formula; symmetry; system; measured; theory; calculated energy band gap [eV]
stannite Ag2CdGeSe4; I-42m; (100) surface, 8.8 Å film; -; hybrid DFT (HSE06); 1.22
Zr₄In₂N(001) surface; I4₁/amd; 13.8 Å film; -; hybrid DFT (HSE06); 0.00
Nb₄VGa₃(101) surface; I4/mcm; 6.7 Å film; -; hybrid DFT (HSE06); 0.00
InAl2GaAs2P2; Pmm2; -; -; hybrid DFT (HSE06); 1.79
Ca₃Mg₃In₂Ga(101̄0) surface; P6̄2m; 6.9 Å film; -; HSE12; 0.00
CsCl-type VRu(110) surface; -; 10.5 Å film; bulk VRu (CsCl type, Pm-3m): band gap 0 eV (a metal, no gap); hybrid DFT (HSE06); 0.00
SnGeO4; I41md; (110) surface, 9.2 Å film; -; hybrid DFT (HSE06); 3.61
BeCdSSe; P3m1; -; -; hybrid DFT (HSE06); 2.05
Fe₂Co(110) surface; I4/mmm; 9.9 Å film; -; hybrid DFT (HSE06); 0.00
Mn₂Rh₃Si(010) surface; Cmmm; 18.9 Å film; -; DFT (r2SCAN); 0.00
PtNiZn₃(010) surface; C2/c; 13.6 Å film; -; hybrid DFT (HSE06); 0.00
LaRu₂NiGa₄(101̄0) surface; R3̄m; 4.8 Å film; -; DFT (PBEsol); 0.00
Ta₃Nb₈(001) surface; C2/m; 12.4 Å film; -; hybrid DFT (HSE06); 0.00
CaZnSbH(112̄0) surface; R3m; 6.4 Å film; -; mBEEF; 1.27
IrGe(110) surface; Pnma; 7.5 Å film; bulk IrGe (Pnma): band gap 0 eV (a metal, no gap); hybrid DFT (HSE06); 0.00
BaIrIn₂(112̄0) surface; R3m; 7.0 Å film; -; HSEsol; 0.00
Sr₆TeSe₂I₆; C2/m; -; -; HSE06+D3; 3.76
InGa₂AlAs₄; I4̄; -; -; B3LYP; 1.58
WPd₅Cu₄(110) surface; P4/mmm; 3.9 Å film; -; optB88-vdW; 0.00
Pt₂ZnGe₂(0001) surface; P3̄m1; 10.3 Å film; -; hybrid DFT (HSE06); 0.00
V3WRh8; C2/m; -; -; hybrid DFT (HSE06); 0.00
Nb₃V₂N₅; Cm; -; -; AM05; 0.00
HfVS₂TeSe; -; 2D form; -; DFT (PBEsol); 0.00
Ba₄Ag₈SnBiAs₆; I4̄2m; -; -; DFT (r2SCAN); 0.00
LaAgAl₄Ge₂(101̄0) surface; R3̄m; 6.1 Å film; -; mBEEF; 0.00
Sr2AlGeAs; P21/m; (100) surface, 14.6 Å film; -; HISS; 0.71
Rb₂Te₅(110) surface; C2/m; 13.5 Å film; -; optB88-vdW; 0.82
Ta₈Pd(100) surface; I4/mmm; 4.8 Å film; -; HISS; 0.00
Rh₂NiAl(110) surface; Fm3̄m; 10.4 Å film; -; HISS; 0.00
Co₂Ga₂Ge(101̄0) surface; P3̄m1; 13.7 Å film; -; HISS+SOC; 0.00
TiFeH; Pmma; -; -; PBEsol+SOC; 0.00
Ga5N2PAs2; R3m; (11-20) surface, 3.6 Å film; -; hybrid DFT (HSE06); 2.82